ZrHfS2Se2 (space group P-3m1), +3% axial strain in the [1-100] direction
functional: LDA
V/N: 22.6 Å³/atom

Ti2CrN3 (space group P-3m1), +1.5% uniaxial strain along [0001]
functional: PBE
V/N: 9.4 Å³/atom

Mg2GeSiN4 (space group Pc), +3.6% uniaxial strain along [100]
functional: PET-OMAD-S (machine-learned potential)
V/N: 11.5 Å³/atom

CoNiO2 (space group P2/m), -1% biaxial strain in the (010) plane
functional: rigid-ion Morse (force field)
V/N: 9.2 Å³/atom

Mg3ReH7 (magnesium rhenium hydride) (space group P63/mmc)
functional: PBEsol
V/N: 9.6 Å³/atom

carborundum (space group Cm)
functional: PBEsol
V/N: 10.8 Å³/atom
measured: SiC (24-layer polytype, R3m): volume 10.37 Å³/atom (diffraction)

CuAu-ordered GaInSb2 (space group P-4m2), -2.4% axial strain in the [100] direction
functional: PBE
V/N: 33.3 Å³/atom

BaCa2Ti3O9 (barium calcium titanium oxide) (space group Cmmm), under an applied pressure of 6 GPa
functional: LDA
V/N: 11.2 Å³/atom